Calculated properties

SnGeSi2O8 (space group #5) by MACE-MPA-0 (machine-learned potential) → volume 16.8 Å³/atom
PbGe7 (space group #156) by PBEsol → volume 24.8 Å³/atom
AlBN2 (space group #187) by rev-vdW-DF2 → volume 12.4 Å³/atom
rock-salt zirconium nitride (space group #225), P = 4 GPa by PBE → volume 12.0 Å³/atom; vs measured: ZrN (Fm-3m) at ambient pressure: volume 11.99 Å³/atom (diffraction)
VSnS4 (space group P3m1) by PBE+D3(BJ) → volume 19.9 Å³/atom
In3GaAl2Sb6 (space group #8), under biaxial strain of +0.8% in the (100) plane by PET-OMAD-S+D3(BJ) (machine-learned potential) → volume 30.9 Å³/atom
Zr2SiPb (space group Pmn21) by PBEsol → volume 20.6 Å³/atom
IrPt3Ni4Si8 (space group #6) by SevenNet-0 (machine-learned potential) → volume 13.8 Å³/atom
ordered WSe0.5Te1.5 (space group #156) by rev-vdW-DF2 → volume 24.2 Å³/atom
Fe7Ni (space group C2/m), +2% biaxial strain in the (001) plane by EAM (force field) → volume 11.8 Å³/atom
Cu2InAlO4 (space group #164) by AM05 → volume 11.8 Å³/atom
ε-tantalum nitride (space group #189), under biaxial strain of -2% in the (0001) plane by SevenNet-0 (machine-learned potential) → volume 11.3 Å³/atom; vs measured: unstrained TaN (P-62m): volume 11.34 Å³/atom (diffraction)
ordered Hf0.5Zr0.5O2 (space group #7) by PBEsol → volume 11.5 Å³/atom
Ta3VO10 (space group #6) by PBEsol → volume 13.3 Å³/atom
GaAl3P2As2 (space group #6), +0.8% uniaxial deformation along [001] by PET-OMAD-S (machine-learned potential) → volume 21.7 Å³/atom
Ga3AlSb3As (space group #38), under biaxial strain of +2.4% in the (001) plane by PBE → volume 29.1 Å³/atom